Crystal & Space group & Case & Functional & Result & expt. \\
\hline
rhombohedral La2NiZnO6 & R-3 & -1.5% uniaxial strain along [0001] & DFT (LDA) & strain energy Es 1.852 meV per atom; applied uniaxial stress (σ > 0 for tension) -3.576 GPa & - \\
tetragonal ScBiAl2O6 & P4/mmm & on the lattice of LuBiAl2O6 & DFT-PBEsol & average nearest-neighbor distance 1.991 angstrom; average of the 12 shortest interatomic distances from the Sc site 2.581 angstrom & - \\
PbSi5N8 & R-3m & +1.5% biaxial strain in the (0001) plane & DFT-PBEsol & mean atomic volume 9.6 Å³ per atom & - \\
Hf2TiS3Se3 & - & sheet & DFT-PBE & E_vac − E_CBM 5.27 eV & - \\
NaCuZnO2 & I4mm & at 7.5 GPa & DFT-PBEsol & density of electronic states g(E) within roughly 0.2 eV on either side of the Fermi level 0.148 states/eV per atom & - \\
monoclinic As3Sb & Pm & +1.6% uniaxial strain along [001] & PBEsol+D3(BJ) & mean atomic volume 22.9 Å³ per atom & - \\
trigonal HfTi2N3 & P-3m1 & - & PET-OMAD-S (machine-learned potential) & mean atomic volume 10.0 Å³ per atom & - \\
monoclinic Sb2SeTe2 & C2/m & - & PET-OMAD-S+D3(BJ) (machine-learned potential) & mean atomic volume 27.9 Å³ per atom & Sb2SeTe2 (R-3m): volume 30.32 Å³/atom (302 K, diffraction) \\